Computed values

In experiments on SnO (P4/nmm), the volume is 17.46 Å³/atom (diffraction). At the optB86b-vdW level, SnO in P2_1/c shows a V/N of 19.6 Å³/atom. At the r²SCAN level, NaCrTe2 in P-3m1 shows a computed smallest direct gap of 1.15 eV.